Calculated properties

formula, symmetry, lab value, theory, density of states N(E) averaged over approximately E_F ± 0.2 eV [states/eV per atom], Fermi velocity averaged over the Fermi surface [10⁵ m/s], isotropic shear modulus μ (Hill approximation) [GPa], isotropic Young's modulus in the Voigt–Reuss–Hill (VRH) scheme [GPa], C11 [GPa], C12 [GPa]
TaC, "F-43m, no. 216", "TaC (Fm-3m): shear modulus 216 GPa (room-temperature experiment of Brown et al. 1966), Young's modulus 560 GPa", DFT-PBE, 0.348, 7.116, 84.91, 226.7, 331.7, 176.8